Calculated properties

hybrid DFT (HSE06) predicts that hcp rubidium has a density of states within about 0.2 eV of the Fermi level of 0.790 states/eV per atom and a mean Fermi velocity of 8.424 10⁵ m/s.
DFT (r2SCAN) predicts that Au2PdIn [I4/mmm] has a density of states within about 0.2 eV of the Fermi level of 0.338 states/eV per atom and a mean Fermi velocity of 10.74 10⁵ m/s.
DFT (r2SCAN) predicts that P2 Se1 Y3 [Immm, #71] has a calculated band gap of 0.00 eV.
LDA (VWN) gives Au2 In2 La1 [I4/mmm, #139] a density of states within about 0.2 eV of the Fermi level of 0.545 states/eV per atom.
DFT (r2SCAN) gives MgCdGe2P3As [P1] (+1.5% uniaxial strain along [010]) (remark: without LO-TO splitting) a top optical phonon of 376 cm⁻¹.
DFT (r2SCAN) predicts that L21 MnCo₂Al (+1.2% biaxial strain in the (111) plane) has a density of states within about 0.2 eV of the Fermi level of 0.616 states/eV per atom, a mean Fermi velocity of 1.888 10⁵ m/s, a spin polarisation near the Fermi level of 20.91 %, a largest spin moment on one atom of 2.960 μB, an energy relative to the unstrained cell of 4.716 meV/atom and a mean in-plane stress, positive in tension of 5.314 GPa.
HSE12+SOC predicts that Ge1 Ti1 [P4/mmm, #123] (remark: doubtful) has a mean Fermi velocity of 5.275 10⁵ m/s.
PBEsol+D3(BJ) gives Cu1 Lu1 Si1 [P6₃/mmc, #194] a density of states within about 0.2 eV of the Fermi level of 0.397 states/eV per atom.
SCAN gives B1 Ga3 P4 [Amm2, #38] (remark: doubtful: it includes the strain energy of another functional's geometry) an energy of formation of -0.28 eV per atom.
MS-PBEl gives alpha-tungsten trioxide [P4/nmm, #129] (-1.2% biaxial strain in the (100) plane) an energy relative to the unstrained cell of 3.371 meV/atom and a mean in-plane stress, positive in tension of -2.860 GPa.
DFT (r2SCAN) gives ordered Mg₀.₂₅Zn₁.₇₅Si [P-43m, #215] a volume of 17.1 Å³ per atom.
hybrid DFT (HSE06) predicts that Au1 La3 Zn2 [P4/mmm, #123] has a volume of 27.1 Å³ per atom.
DFT (r2SCAN) gives F6 Mn1 Pt1 [R-3, #148] a net moment of 0.00 μB per atom.
MACE-MPA-0 (machine-learned potential) predicts that O1 Rb2 S1 Se1 Zn2 [Cm, #8] has a transverse speed of sound in a polycrystal of 1.708 km/s and an elastic Debye temperature of 195.8 K.
PET-MAD-S 1.6+D3(BJ) (machine-learned potential) gives γ-GaSe [R3m] (+1.6% uniaxial strain along [11-20]) a lowest optical phonon at the zone centre (negative if imaginary) of 57.39 cm⁻¹.
rev-vdW-DF2 predicts that Ge1 Si1 W1 [I4mm, #107] has a density of states within about 0.2 eV of the Fermi level of 0.190 states/eV per atom and a mean Fermi velocity of 4.620 10⁵ m/s.
DFT (r2SCAN) gives O2 Pd1 Rb2 [Cmc2₁, #36] (on the lattice of K2PdO2) a calculated band gap of 1.70 eV.
SCAN+rVV10 gives Mn2 Sc1 Si2 [I4/mmm, #139] a volume of 14.5 Å³ per atom.
hybrid DFT (HSE06) predicts that Sb1 Ti1 Zn2 [P4/mmm, #123] has a bulk modulus of 91 GPa.
r2SCAN+SOC predicts that La1 Mg2 Zn2 [I4/mmm, #139] (-1% biaxial strain in the (110) plane) has a volume of 22.7 Å³ per atom.
rVV10 predicts that Bi1 S1 Sb1 Se1 Te1 [Cm, #8] has a lowest optical phonon at the zone centre (negative if imaginary) of 20.13 cm⁻¹.
DFT (PBEsol) gives TlPbGaF6 [P3] (remark: without LO-TO splitting) a top optical phonon of 499 cm⁻¹.
SevenNet-l3i5 (machine-learned potential) gives Ba2 Cd1 O6 W1 [I4/m, #87] (at 2 GPa) (remark: without LO-TO splitting) a top optical phonon of 783 cm⁻¹. Experimentally, Ba2 Cd1 O6 W1 (Fm-3m) at ambient pressure has a highest zone-centre phonon of 845 cm⁻¹ (powder, Raman).
DFT (PBEsol) gives ScAl4P5 [I-4] a bulk modulus of 81 GPa.
DFT (r2SCAN) gives CaAgPO4 [I-4] a static permittivity of 6.6.
DFT (PBEsol) gives BaIn2TeSe3 [C2] (-3% biaxial strain in the (100) plane, other dimensions held) a lowest optical phonon at the zone centre (negative if imaginary) of 24.94 cm⁻¹, a mean electronic relative permittivity of 8.071 and a long-wavelength refractive index (mean over directions) of 2.841.
DFT (r2SCAN) gives dipotassium ditelluride [Pbam, #55] a density of 3.836 g/cm³, a mean distance to the nearest neighbour of 3.168 Å, a lattice constant a of 5.622 Å, a lattice constant b of 10.83 Å, a lattice constant c of 4.740 Å and a mean distance from the K site to its 11 nearest neighbours of 3.683 Å.
PET-MAD-S 1.6 (machine-learned potential) gives La2Y2BiSb [Imma] a transverse speed of sound in a polycrystal of 1.959 km/s and an elastic Debye temperature of 205.5 K.
DFT (PBEsol) gives As4 B3 Ga1 [P3m1, #156] (remark: without LO-TO splitting) a top optical phonon of 666 cm⁻¹.
DFT (PBEsol) gives Cs1 Na1 O2 Pd1 [C2/m, #12] (remark: doubtful) a hole mass (harmonic mean over directions) of 2.683 m_e.
PBEsol+SOC predicts that Hf1 Nb1 O4 [I4₁md, #109] has a calculated band gap of 0.00 eV.
DFT (PBEsol) predicts that Al3 Mn2 V1 [P4/mmm, #123] (remark: without LO-TO splitting) has a top optical phonon of 344 cm⁻¹.